Computed values

rev-vdW-DF2 gives MnFeP2S6 (C2) (+2.25% uniaxial strain along [010], other dimensions held) an avg. NN distance rNN of 2.147 Å, a min. S–1NN distance of 2.054 Å and a first-shell S bond distance (max.) of 2.060 Å.
PBE gives a sheet of CaSn3O4 (+2% biaxial strain in its plane) a total energy per atom referenced to zero strain of 4.245 meV atom⁻¹ and an average in-plane stress (tensile positive) of 0.972 N/m.
PBEsol gives Cu2GaAlO4 (Pnnm) (-4.5% biaxial strain in the (001) plane) an electron band mass of 0.66 mₑ.
PBE predicts that Nb2TiVO8 (Cm) (-0.75% uniaxial strain along [001]) has a net magnetization of 0.2 Bohr magnetons per atom.
rev-vdW-DF2 gives BN (P-6m2) (+3% biaxial strain in the (0001) plane) a wavenumber of the lowest-lying optical phonon at the Brillouin zone centre (negative if imaginary) of 58.79 1/cm.
PBEsol gives Hf2ZrTiO8 (P2) (+1% biaxial strain in the (001) plane) a first-shell Ti bond distance (max.) of 2.005 Å and an ε⊥ (normal to the (001) plane) of -1.299 %.
LDA predicts that α-SnO (P4/nmm) (-1.2% biaxial strain in the (001) plane) has a density of states N(E) averaged over approximately EF ± 0.2 eV of 0.056 states/eV per atom.
rigid-ion Morse (force field) predicts that ScAlO3 (R32) has an elastic stiffness constant C44 of 103.5 GPa, a Poisson's ratio (Voigt–Reuss–Hill average) of 0.306, a polycrystalline longitudinal sound velocity of 9.794 km/s, a transverse sound velocity vt of the polycrystalline aggregate of 5.180 km/s and a Debye temperature from elastic constants of 797.5 K. Measurements on ScAlO3 (Pnma) find a longitudinal speed of sound of 9.25 km/s (polycrystal, bulk density 4.15 g/cm3) and a transverse speed of sound of 4.86 km/s (polycrystal, bulk density 4.15 g/cm3).
MACE-MPA-0 (machine-learned potential) gives Li7TaO6 (R3) (-1.5% uniaxial strain along [0001]) a volume per atom of 10 Å^3/atom.
PET-MAD-S 1.6 (machine-learned potential) predicts that YSc2AlN4 (Cm) (remark: without LO-TO splitting) has a highest Γ-point phonon frequency of 704 1/cm.
GLLB-SC predicts that θ-Al2O3 (C2/m) (+4.5% uniaxial strain along [010]) has a hole eff. mass (directional harmonic avg.) of 7.687 mₑ.
PBEsol predicts that a sheet of Sb2SeTe2 (+0.75% uniaxial strain along a shortest lattice vector) (remark: doubtful) has an E_vac − E_VBM of 5.0 eV.
PBEsol predicts that CsAg2In2As3 (P-4m2) has a wavenumber of the lowest-lying optical phonon at the Brillouin zone centre (negative if imaginary) of -82.11 1/cm.
SCC-DFTB (tight binding) gives diamond cubic Si (Fd-3m) a volume per atom of 20 Å^3/atom. Experimentally, it has a volume of 20.02 Å³/atom (diffraction).
WC gives CoNi (P4/mmm) (+1.5% biaxial strain in the (001) plane) a net magnetization of 1.1 Bohr magnetons per atom. Measurements on unstrained Co0.5Ni0.5 (alloy, Fm-3m) find a saturation moment per atom of 1.14 μB.
PBEsol gives SnZn3O4 (P4/mmm) a formation energy of -1.1 eV/atom.
PBE+D3(BJ) predicts that MgZnO2 (Pmma) (-2% biaxial strain in the (100) plane) has a cell length a of 4.399 Å, a unit-cell parameter b of 3.420 Å, a c-axis lattice parameter of 5.886 Å, a density of 4.564 g/cm³, an avg. NN distance rNN of 1.960 Å and a min. O–1NN distance of 1.952 Å.
PBEsol gives FeZnTe2 (P-4m2) a density of 5.882 g/cm³, an avg. NN distance rNN of 2.564 Å, a cell length a of 4.224 Å, a c-axis lattice parameter of 5.956 Å and an avg. NN distance at the Fe site (4 neighbors) of 2.543 Å.
PBEsol predicts that CsCl-type AgLi (Pm-3m) has a volume per atom of 15 Å^3/atom. In experiments on it, the volume is 15.90 Å³/atom (diffraction).
PBE+D3(BJ) gives O1-NiO2 (P-3m1) (+1% biaxial strain in the (0001) plane, other dimensions held) an avg. NN distance rNN of 1.889 Å, a min. Ni–1NN distance of 1.889 Å and a first-shell Ni bond distance (max.) of 1.889 Å.
PBE gives Si5Sn (R32) a density of states N(E) averaged over approximately EF ± 0.2 eV of 0.390 states/eV per atom.
PBE predicts that a free-standing 2D crystal of W2Se3S (+2% biaxial strain in its plane) (remark: doubtful) has an electron affinity (EA) of 4.1 eV.
r2SCAN+rVV10 gives LiSbO2 (P3m1) (remark: doubtful: it relaxed to a cell whose proportions differ from the given one's by over 8%) a volume per atom of 16 Å^3/atom.
HSE06@PBE predicts that MgZn2O3 (P63mc) has a calculated bandgap energy of 3.1 eV. Measurements on MgZn2O3 (alloy, P63mc) find a band gap of 3.99 eV (film, optical transmission).